Computed values

formula & symmetry & system & observed & theory & remark & result \\
\hline
diaspore (HAlO2) & - & (010) face, 4.3 Å slab & - & PBE0@PBE & - & ionization energy 10.32 eV \\
CsBrF6(11-20) slab & R-3 & 11.9 Å slab & - & r²SCAN+D3(BJ) & - & electron affinity 4.31 eV \\
ordered In0.75Ga0.25P & P-43m & neutral helium interstitial defect, 32-atom host supercell & In0.75Ga0.25P (P63mc): band gap 1.6 eV (nanostructure, 10 K, photoluminescence assigned to band-to-band emission) & HSE06@PBE & - & calculated widest gap near the Fermi level 1.523 eV; calculated gap between filled and empty levels 1.523 eV \\
PbCd2SeTe2 & Cm & - & - & PBEsol & - & electron effective mass 0.31 electron masses \\
InCuSSe(11-20) slab & P3m1 & 6.0 Å slab & - & MS2 & doubtful: it includes the strain energy of another functional's geometry & surface energy 0.28 J/m² \\
Cu3Au-type Ni3Mn & - & neutral carbon interstitial defect, 32-atom host supercell & - & PBE & - & largest shift of a host atom 0.077 Å \\
1T-RhTe2(10-10) slab & - & 10.2 Å slab & - & PBEsol & - & surface energy 0.82 J/m² \\
Si7C & P-43m & N substituting for C, 1 in 4 & - & PBE & - & substitution energy -0.05 eV \\
W2Ti & Cmmm & - & - & r2SCAN & - & density of states within about 0.2 eV of the Fermi level 0.892 states/eV per atom \\
In5P3Sb2 & Cm & As substituting for P (site 1 of 2), 1 in 9 & - & r2SCAN & - & calculated gap between filled and empty levels 0.000 eV \\
In & - & (111)-cut slab, about 10 Å thick, with lead in place of the outermost indium & - & r2SCAN & doubtful & density of states within about 0.2 eV of the Fermi level 0.405 states/eV per atom \\
WMo3 & R-3m & - & - & r2SCAN & - & density of states within about 0.4 eV of the Fermi level 0.550 states/eV per atom \\
Ta2C & P-31m & - & Ta2C (P-3m1): formation enthalpy -202.92 kJ/mol (298 K) & MACE-MPA-0 (machine-learned potential) & - & formation energy -0.59 eV per atom \\
CrI3 & P3_112 & isolated sheet, 1-layer slab & - & PBE+D3(BJ) & - & electron affinity 4.39 eV \\
ZnCd2S3 & Cmc21 & - & - & PET-OMat-S (machine-learned potential) & - & energy of mixing from CdS and ZnS in the P63mc structure 4.727 meV/atom \\
NiCoHfSi2(100) slab & I-4m2 & 3.7 Å slab & - & RPBE & doubtful: it includes the strain energy of another functional's geometry & surface energy 2.11 J/m² \\
SnHfS4 & - & isolated sheet & - & PBEsol & - & ionization energy 6.52 eV \\
Ca & - & (110)-cut slab, about 10 Å thick, with lanthanum in place of the outermost calcium & - & PBEsol & - & density of states within about 0.2 eV of the Fermi level 2.301 states/eV per atom \\
C2Si(11-20) slab & P3m1 & 4.4 Å slab & - & PW91 & doubtful: it includes the strain energy of another functional's geometry & surface energy 1.94 J/m² \\
2H-TaS2 & - & - & a = 3.31, c = 12.07 Å (2H), density 6.86 g/cm³ (hexagonal) & PBE+D3(BJ) & - & lattice constant a 3.300 Å; lattice constant c 11.74 Å; density 7.348 g/cm³; mean distance to the nearest neighbour 2.467 Å; mean spacing of the layers 5.871 Å \\
wurtzite CdS(10-10) slab & P6_3mc & 14.3 Å slab & - & PBEsol & - & surface energy 0.39 J/m² \\
ordered Sn0.5Si0.5O2(110) slab & I4_1/amd & 7.0 Å slab & - & PBE & - & surface energy 0.96 J/m² \\
GaInPSb & P3m1 & - & - & HSE06@PBE & doubtful: the step to a band edge, which was taken from another method's bands, may not hold here & calculated gap between filled and empty levels 0.000 eV \\
MnSe & R-3m & I substituting for Se, 1 in 14 & - & r2SCAN & doubtful & net spin moment of the cell 0.010 μB; largest spin moment on one atom 4.346 μB \\
Rh3Te2(100) slab & Cmcm & 3.7 Å slab & - & PBEsol & - & mean distance to the nearest neighbour 2.514 Å; distance between the film's outermost nuclei 3.360 Å; shortest distance between two atoms 2.504 Å \\
RhO2 & P42/mnm & (001) surface, 6.2 Å film & - & PBE & - & ionization energy 5.32 eV \\
SnHf3Se2S6 & C2/m & - & - & r²SCAN+D3(BJ) & - & lattice constant a 12.68 Å; lattice constant b 7.393 Å; lattice constant c 6.022 Å; density 5.908 g/cm³; mean distance to the nearest neighbour 2.565 Å; β of the conventional cell 90.62 ° \\
AgLiTe(110) slab & F-43m & 11.5 Å slab & - & PBEsol & - & mean distance to the nearest neighbour 2.759 Å; distance between the film's outermost nuclei 9.599 Å; shortest distance between two atoms 2.712 Å \\
CdCl2 & R-3m & sheet, 3 layers & - & rev-vdW-DF2 & - & ionization energy 8.10 eV \\
L12 AgAu3 & Pm-3m & - & - & PET-OMat-S (machine-learned potential) & - & energy of mixing from Au and Ag in the Fm-3m structure -57.42 meV/atom \\
ordered W0.5Mo0.5S2 & R3m & neutral vacancy on the tungsten sublattice, 24-atom cell, μ_i = μ_i(pure element) & - & PBE+D3(BJ) & - & formation energy 6.41 eV \\
LaCoSi & P4/nmm & (100) surface, 10.0 Å film & - & r2SCAN & - & surface energy 1.27 J/m² \\